Calculated properties

Crystal; Symmetry; Case; Functional; Remark; Result; observed
Hf₂Ti₅N₇; C2/m; 52% unlike-species pairs, C2/m ordering; PBE; -; DOS within ~0.4 eV of EF 0.426 states/eV per atom; -
ZrTiWSi₆; P2; (001) biaxial strain, ε = +1.5%; LAK; -; DOS within ~0.2 eV of EF 0.241 states/eV per atom; -
NbNO; I4₁md; -; GW (G0W0@PBE); -; calculated VBM–CBM gap 1.8 eV; NbNO (P21/c): optical gap 2.1 eV (at an unstated temperature, on a film)
Mo3NbC3Si; Immm; on the lattice of Ta3NbC3Si; PBEsol; -; DOS within ~0.2 eV of EF 0.783 states/eV per atom; -
WMoS₃Se; P3m1; (0001) biaxial strain, ε = -2.25%; PBE+D3(BJ); -; average volume per atom 17 Å³ per atom; -
Zn₂SeTe; P3m1; -; PBE; -; "orientationally averaged effective hole mass (harmonic average) 0.196 m_e; G_Hill 23.54 GPa; VRH-averaged elastic modulus E 60.93 GPa; c11 82.21 GPa; c12 35.94 GPa"; -
W₂MoTaS₈; P3m1; -; rev-vdW-DF2; -; calculated VBM–CBM gap 0.0 eV; -
Cs₂Mn₄Zn₂O₇; P4₂/mnm; -; PBE+U; -; average volume per atom 16 Å³ per atom; -
In6P5As; Cm; -; WC; -; calculated direct gap Eg,dir 0.196 eV; -
EuZn2PAs; P3m1; -; PBEsol; -; "density ρ 6.524 g/cm^3; average nearest-neighbor distance 2.558 Å; length of lattice vector a 4.096 Å; unit cell dimension c 6.807 Å; average distance from the Eu site to its 6 nearest neighbors 2.966 Å"; -
zirconium titanate; Pc; -; PBE; without LO-TO splitting; top zone-centre optical mode 749 cm⁻¹; ZrTiO4 (zirconium titanate, Zr/Ti disordered, Pbcn): highest zone-centre phonon 790 cm⁻¹ (powder, Raman spectroscopy)
ZrAl5C6; C2/m; -; MACE-MPA-0 (machine-learned potential); without LO-TO splitting; top zone-centre optical mode 648 cm⁻¹; -